We ran HSE03 on As2SSc6Se3 (C2) and found that its density of states within about 0.4 eV of the Fermi level is 0.391 states/eV per atom and its energy of mixing from Sc3AsSe2 and Sc3AsS2 in the Immm structure is 0.664 meV/atom.
We ran r2SCAN meta-GGA on a neutral Cu interstitial in SrCuNiF6 (C2) (27-atom cell) and found that its net spin moment of the cell is 8 μB and its largest spin moment on one atom is 1.748 μB.
We ran r2SCAN meta-GGA on Ca2Ni4P3Zn (P-4m2) and found that its lattice constant a is 3.947 Å and its lattice constant c is 9.297 Å.
When the (101) surface of BaRh2B2 (I4/mmm) (3.7 Å film) is calculated with HISS+SOC (remark: doubtful), the work function is 4.0 eV.
We ran DFT (PBEsol) on YTaN2 (P63/mmc) (remark: without LO-TO splitting) and found that its highest zone-center phonon is 659 cm⁻¹.
We ran HISS on La4Se3Sn(100) surface (I4/mmm) (15.4 Å thin film) and found that its work function is 2.7 eV.
We ran PBEsol+D3(BJ) on K2S4SrZn2 (C2/m) and found that its hole mass (harmonic mean over directions) is 0.916 m_e.
We ran DFT (PBEsol) on NbNiSi2Zr(001) surface (C2/m) (8.2 Å thin film) and found that its density of states within about 0.2 eV of the Fermi level is 0.562 states/eV per atom.
When GaNi2Ru2Y4 (Cm) is calculated with HSE06 hybrid DFT (remark: doubtful: it includes the strain energy of another functional's geometry), the formation energy is -0.5 eV per atom.
When a substitutional Si impurity at the Ga site in GaSc2Zn (P4/mmm) (on 1 of 8 sublattice sites) is calculated with r2SCAN meta-GGA, the lattice constant a is 4.695 Å, the lattice constant c is 3.340 Å, the mean distance from the doped site to its 8 nearest neighbours is 2.848 Å and the change in volume per atom is -0.447 %.
We ran rev-vdW-DF2 on monoclinic indium niobate and found that its calculated widest gap near the Fermi level is 3.236 eV and its calculated gap between filled and empty levels is 3.236 eV.
When Ir2Zr(001) surface (I4_1/amd) (12.3 Å thin film) is calculated with r2SCAN meta-GGA, the surface energy is 2.6 J/m².
When Al4AsIn8P6Sb5 (Cm) is calculated with r2SCAN meta-GGA, the formation energy is -0.3 eV per atom.
When a substitutional C impurity at the N site (site 4 of 4) in Mg2N4SiSn (P2_1) (on 1 of 16 sublattice sites) is calculated with optB88-vdW, the net spin moment of the cell is 0.999 μB and the largest spin moment on one atom is 0.329 μB.
We ran r2SCAN+rVV10 on BCrF6In (P1) and found that its formation energy is -2.6 eV per atom.
We ran HSEsol on the (11-20) surface of Sr2FeAuO6 (R-3) (11.2 Å film) (remark: not the ground state) and found that its largest spin moment on one atom is 3.460 μB.
When Ta2VO6 (C2/m) is calculated with r2SCAN+rVV10, the volume is 12 Å³ per atom. When Ta2VO6 (P42/mnm) is measured, the volume is 11.05 Å³/atom (diffraction).
We ran rev-vdW-DF2 on MoNTa(11-20) surface (R3m) (4.4 Å thin film) (remark: doubtful: it includes the strain energy of another functional's geometry) and found that its surface energy is 2.9 J/m².
We ran PET-OMat-S (machine-learned potential) on Mo3Ti4(110) surface (C2/m) (8.0 Å thin film) and found that its surface energy is 2.1 J/m².
We ran SCAN on Hf2Si2Ti (P4/mbm) and found that its density of states within about 0.4 eV of the Fermi level is 0.753 states/eV per atom.
When AlGa7Se5Te3 (P3m1) is calculated with r2SCAN+D3(BJ), the lattice constant a is 3.878 Å and the lattice constant c is 32.86 Å.
When the (110) surface of MgPtCuIn (F-43m) (9.0 Å film) is calculated with HSEsol (remark: doubtful), the work function is 4.2 eV.
We ran r2SCAN+D3(BJ) on a two-dimensional (2D) nanosheet of Ga2SeTe (C2/m) (2 monolayers) and found that its hole mass (harmonic mean over directions) is 2.035 m_e.
We ran HSE06 hybrid DFT on AlPt5(110) surface (P4/mmm) (7.9 Å thin film) (remark: doubtful: it includes the strain energy of another functional's geometry) and found that its surface energy is 1.8 J/m².
When Ir3La2Mn (R-3m) is calculated with r2SCAN meta-GGA, the density of states within about 0.4 eV of the Fermi level is 0.643 states/eV per atom, the spin polarisation near the Fermi level is -6.66 % and the largest spin moment on one atom is 3.708 μB.
We ran r2SCAN meta-GGA on In2PSb (Ima2) and found that its lattice constant a is 8.806 Å, its lattice constant b is 8.829 Å, its lattice constant c is 12.47 Å, its density is 5.240 g/cm³, its mean distance to the nearest neighbour is 2.638 Å and its shortest distance between two atoms is 2.559 Å.
We ran PBEsol+DMFT on a neutral H interstitial in Ta4VCrC4 (R-3m) (40-atom cell) and found that its largest lasting moment of a d shell in the paramagnet is 1.454 μB and its largest instantaneous moment of a d shell is 2.297 μB.
We ran r2SCAN meta-GGA on LaNb2O6 (C2/m) and found that its shortest distance between two atoms is 1.879 Å.
When a neutral Si vacancy (site 4 of 4) in IrNb4Pd3Si4 (Pm) (24-atom supercell, referenced to the pure elements) is calculated with DFT-LDA (remark: doubtful: it includes the strain energy of another functional's geometry), the formation energy is 3.6 eV.
When a neutral La-on-Cu antisite in LaY2Cu2Al7 (C2/m) (36-atom cell) is calculated with SG4, the density of states within about 0.4 eV of the Fermi level is 0.441 states/eV per atom.
When S2SiSnTe2 (P2_1) is calculated with LAK, the median energy of the optical transitions is 5.167 eV.
When NbTa5Te8 (Pm) is calculated with PBEsol+DMFT, the largest lasting moment of a d shell in the paramagnet is 0.098 μB, the largest instantaneous moment of a d shell is 1.710 μB and the mass enhancement of the quasiparticles is 1.018.